DFT results

crystal; space group; case; functional; computed E_g [eV]; experimental value
KTlCu4Nb2S8; Pm, No. 6; -; PBE0; 3.32; -
ZnHfN2; P3m1, No. 156; under uniaxial strain of +4.5% in the [0001] direction, other dimensions fixed; evGW0@r2SCAN; 3.10; -
L12 Mn3Ge; -; -; HSEsol; 0.00; Mn3Ge (phase not stated): band gap 0 eV (a metal, no gap)
Cs2K2CdP2; R-3m, No. 166; -; DD-r2SCANH; 1.88; -
SnTiS2Se2; P3m1, No. 156; at 6 gigapascals; hybrid DFT (HSE06); 0.40; -
MgAs2; I4122; +3.6% shear strain between [110] and [001]; DFT (PBEsol); 0.71; -
MoPt2; Immm, No. 71; -; HSEsol+SOC; 0.00; -
perovskite lanthanum lutetium oxide; -; biaxial ε_∥ = -1%, (001) plane; hybrid DFT (HSE06); 6.26; unstrained LaLuO3 (perovskite, Pnma): optical gap 5.6 eV
B1 aluminum nitride; -; +2.4% biaxial strain in (001), no Poisson relaxation; SCAN+rVV10; 4.87; unstrained AlN (phase not stated): band gap 6.2 eV (298 K, second group's measurement, ±0.1 eV, optical absorption)
CsRbLi4BiSb; Pmm2; at 4 GPa; hybrid DFT (HSE06); 1.41; -
Sr2AuBiO6; C2/m, No. 12; +1.6% biaxial strain in (010), no Poisson relaxation; optB86b-vdW; 1.35; -
RbNaAsH; P3m1, No. 156; -; hybrid DFT (HSE06); 1.47; -
Sc3Se2S; Cmcm, No. 63; -; vdW-DF-C09; 0.00; -
ordered Rb2S0.5Se0.5; R-3m, No. 166; in the unit cell of Cs4SSe; hybrid DFT (HSE06); 2.44; -
In2Ga3Al2P7; R3m, No. 160; -; hybrid DFT (HSE06); 1.82; -
VPd3; Pm-3m, No. 221; -; r2SCAN+rVV10; 0.00; -
Ga2NAs; P3m1, No. 156; biaxial ε_∥ = +0.5%, (0001) plane; HISS; 0.00; -
cesium iodate (CsIO3); Pmn2_1, No. 31; -; GW (G0W0@r2SCAN); 4.49; CsIO3 (R3m): band gap 4.2 eV (powder)
Cd5HgSe6; P3m1; -; hybrid DFT (HSE06); 1.05; -
full-Heusler FeCo2Ga; -; biaxial ε_∥ = +2.4%, (001) plane; HSE03; 0.00; unstrained FeCo2Ga (Fm-3m): band gap 0 eV (metallic, no gap)
LaCo2Al; R-3m, No. 166; in the unit cell of LaPd2Al; hybrid DFT (HSE06); 0.00; -
strontium selenide (SrSe); P6_3/mmc, No. 194; -; PBE0; 3.99; SrSe (phase not stated): band gap 3.81 eV (2 K, indirect, X-Γ)
ZrSi2Ge; I4/mmm, No. 139; in the unit cell of ZrGa2Ge; HSEsol; 0.00; -
Hf3VC2Si2; P3m1, No. 156; -; hybrid DFT (HSE06); 0.00; -
Rb2PtSe2; Immm, No. 71; +3.6% biaxial strain in (100), no Poisson relaxation; B3LYP; 2.26; -
SrSb2SnO6; R3, No. 146; +1.5% uniaxial strain parallel to [0001]; HSE12; 4.62; -
TlCuS; P4/nmm, No. 129; -; DFT-LDA; 0.00; -
Hf2ZrSSe5; Cm, No. 8; -; DFT-LDA; 0.32; -
Nb3Rh; P4/mmm, No. 123; -; hybrid DFT (HSE06); 0.00; Nb3Rh (A15, Pm-3n): band gap 0 eV (a metal, no gap)
LaIr2Al3; P6/mmm; -; hybrid DFT (HSE06); 0.00; -
marcasite-type RuTe2; Pnnm; -; DFT (PBEsol); 0.36; RuTe2 (phase not stated): band gap 0.25 eV
CsZnTlCl4; I4mm, No. 107; -; DSH; 6.34; -